Computed values

Heusler Co₂VGa by PET-OMATPES (a learned potential that was trained on r2SCAN), at its own relaxed structure and not DFT's → average volume per atom 11.7 Å³ per atom [measured: volume = 12.08 Å³/atom (diffraction)]